HSE06 run on orthorhombic GaAl₄N₅(001) surface [Immm], t_film = 21.7 Å finished: mean distance to the nearest neighbour = 1.989 Å, distance between the film's outermost nuclei = 20.09 Å, shortest distance between two atoms = 1.891 Å
HSE06 run on tetragonal Ti₂ZnSn [I4/mmm] finished: density of states within about 0.2 eV of the Fermi level = 0.485 states/eV per atom, mean Fermi velocity = 5.051 10⁵ m/s
PBEsol run on monoclinic ZrNbNiP(010) surface [P2₁/m], t_film = 8.9 Å finished: density of states within about 0.2 eV of the Fermi level = 0.960 states/eV per atom
HSE06 run on cubic ThCoSb [F4̄3m], Pt at the Co position, 1-in-8 replacement (remark: doubtful: it includes the strain energy of another functional's geometry) finished: substitution energy = -1.4 eV
r2SCAN run on tetragonal PdZnIn₄ [P4/mmm], Al at the In position, 1-in-16 replacement finished: substitution energy = 0.1 eV
r2SCAN run on tetragonal Pt₄Cu₅(001) surface [I4/mmm], t_film = 5.7 Å finished: density of states within about 0.2 eV of the Fermi level = 0.870 states/eV per atom
PBEsol run on orthorhombic Hf₂TiMo₉ [Immm] finished: bulk modulus = 226 GPa
PBEsol run on monoclinic SnGe₃ [P2/m] finished: theoretical band gap = 0.0 eV
MACE-MPA-0 (machine-learned potential) run on Y2ScIn2 [P4/mbm] finished: shear modulus (Hill average) = 27.29 GPa, Young's modulus (Hill average) = 70.16 GPa, elastic constant C11 = 79.48 GPa, elastic constant C12 = 36.79 GPa, elastic constant C13 = 46.23 GPa, elastic constant C33 = 72.60 GPa
PBEsol run on Cu2SnS3 [Cmc21], (100) surface, 11.4 Å film finished: surface energy = 0.3 J/m²
LDA run on tetragonal MoIr₃Al₂(110) surface [P4/mmm], t_film = 4.1 Å (remark: doubtful) finished: density of states within about 0.2 eV of the Fermi level = 0.994 states/eV per atom
mBEEF run on orthorhombic NiAg₈In₅ [Amm2] (remark: doubtful: it includes the strain energy of another functional's geometry) finished: formation energy = 0.0 eV per atom
PBEsol run on orthorhombic CoPt₅ [Amm2], neutral vacancy on the Pt sublattice (site 1 of 5), supercell size: 36 atoms, chemical potential limit: Co-rich finished: formation energy = 1.2 eV
HSE06 run on monoclinic KAl₂NbO₆(001) surface [C2/c], t_film = 11.3 Å finished: theoretical band gap = 3.8 eV
r2SCAN run on rhombohedral Ge₅Si [R32], neutral interstitial Si, 48 atoms per supercell (remark: doubtful: the result may have an error that comes from the set-up or the analysis) finished: largest shift of a host atom = 2.430 Å
r2SCAN+rVV10 run on 6R-tantalum disulphide, Cd at the Ta position (site 2 of 2), 1-in-8 replacement finished: lattice constant a = 3.386 Å, lattice constant c = 35.88 Å, mean distance from the doped site to its 6 nearest neighbours = 2.632 Å, change in volume per atom = 2.314 %
PBEsol run on tetragonal MgLa₂CoC [P4/mmm], neutral interstitial C, 30 atoms per supercell finished: density of states within about 0.4 eV of the Fermi level = 0.668 states/eV per atom
PBEsol+DMFT run on hexagonal Fe₃As(101̄0) surface [P6₃/mmc], t_film = 8.7 Å finished: largest lasting moment of a d shell in the paramagnet = 2.218 μB, largest instantaneous moment of a d shell = 2.554 μB
r2SCAN run on tetragonal LaIr₂B₂N [I4/mmm], S at the N position, 1-in-5 replacement (remark: doubtful) finished: substitution energy = 0.7 eV
HSE06 run on SiSb2Te4 [R-3m], sheet, 1 layer finished: ionization energy = 4.9 eV
r2SCAN run on rhombohedral BaSrPdAl(112̄0) surface [R3m], t_film = 8.8 Å finished: work function = 2.7 eV
r2SCAN run on ilmenite-type calcium metastannate(101̄1) surface, t_film = 18.2 Å finished: ionization energy = 5.2 eV; vs experimental value: CaSnO3 (Pnma): ionisation energy = 8.305 eV (film, 12 nm, in situ UPS)
r2SCAN run on bandylite (H₄CuBO₄Cl) finished: largest spin moment on one atom = 0.749 μB
mBEEF run on cubic V₃Mo [Fm3̄m], neutral vacancy on the Mo sublattice, supercell size: 32 atoms, chemical potential limit: V-rich (remark: doubtful: it includes the strain energy of another functional's geometry) finished: formation energy = 3.2 eV
PBEsol run on tetragonal BeCdSe₂ [I4̄2d] finished: bulk modulus = 65 GPa
rVV10 run on Nb2W2S5Te3 [Pm], V substituting for Nb (4-fold site), 1 in 4 finished: density of states within about 0.4 eV of the Fermi level = 0.394 states/eV per atom, spin polarisation near the Fermi level = -9.16 %, net spin moment of the cell = 2.213 μB, largest spin moment on one atom = 1.160 μB
LDA run on Bi2STeI2 [Pm] finished: hole mass (harmonic mean over directions) = 1.791 m_e
rVV10 run on orthorhombic ZrSSe [Pmn2₁], ultrathin sheet, 3-layer-thick film finished: cleavage energy = 0.4 J/m²
r2SCAN+SOC run on Zr3Ti3Ge2Si [P-62m], (10-10) surface, 6.1 Å film finished: density of states within about 0.2 eV of the Fermi level = 1.226 states/eV per atom
PBEsol run on tetragonal CsCd₄PAs₂ [P4/mmm] finished: volume = 26 Å³ per atom
r2SCAN run on CaRuIrSi2 [I-4m2], neutral Si-on-Ru antisite, 25-atom cell finished: mean outward shift of the defect site's first shell of neighbours = 0.096 Å, largest shift of a host atom = 0.097 Å
r2SCAN run on orthorhombic Hf₂TaMoSi₂(100) surface [Pmn2₁], t_film = 5.3 Å finished: density of states within about 0.2 eV of the Fermi level = 0.789 states/eV per atom